| compound | symmetry | case | method | remark | result | experiment |
|---|---|---|---|---|---|---|
| Hf2SnSe6 | #12 | on the lattice of Ti2SnSe6 | r²SCAN+rVV10 | - | calculated E_g 0.41 eV | - |
| Ba3GeAlSn2 | #44 | -3% uniaxial strain along [100] | PET-OMat-S (machine-learned potential) | - | volume 35.0 Å^3/atom | - |
| Sc5In2N7 | #12 | C2/m order with 48% unlike pairs | r2SCAN meta-GGA | - | density 5.542 g/cm^3; mean nearest-neighbour distance 2.241 Å; lattice parameter a 10.65 Å; b 3.231 Å; lattice parameter c 9.668 Å; β (conventional cell) 95.95 ° | - |
| InGa2AlP2N2 | #3 | -2% uniaxial strain along [010] | AM05 | - | average DOS within approximately ±0.2 eV of the Fermi level 0.055 states/eV per atom | - |
| Ga5AlP3As3 | #156 | - | PET-OMAD-S (machine-learned potential) | - | second-order elastic constant C44 35.45 GPa; Poisson's ratio (Hill) 0.263; empirical-model Hv 6.100 GPa; speed of sound (longitudinal, polycrystalline) 5.299 km s⁻¹; v_t (polycrystal) 3.004 km s⁻¹; Debye temperature derived from elastic moduli 358.0 K | - |
| AgZnCdTlS4 | #39 | - | r2SCAN meta-GGA | - | electron effective mass 0.11 mₑ | - |
| Sc3Ni2Al | #123 | - | DFT (PBEsol) | - | lowest q = 0 optical phonon frequency ν_opt (minus sign if imaginary) 107.1 1/cm | - |
| KInP2S7 | #5 | at 1 GPa | DFT-LDA | doubtful | hole effective mass (harmonic mean over directions) 1.023 mₑ | - |
| C3S8 | #2 | at 4.5 GPa | r²SCAN+D3(BJ) | - | volume 17.0 Å^3/atom | C3S8 (P-1) at ambient pressure: volume = 20.98 Å³/atom (diffraction) |
| Sc5GeS4 | I4/m | - | r2SCAN meta-GGA | - | ΔE_f -1.92 eV atom⁻¹ | - |
| SnMo3S7Te | #156 | - | DFT-LDA | - | calculated E_g 0.00 eV | - |
| SnSSe | I212121 | - | DFT (PBEsol) | - | ΔE_f -0.29 eV atom⁻¹ | - |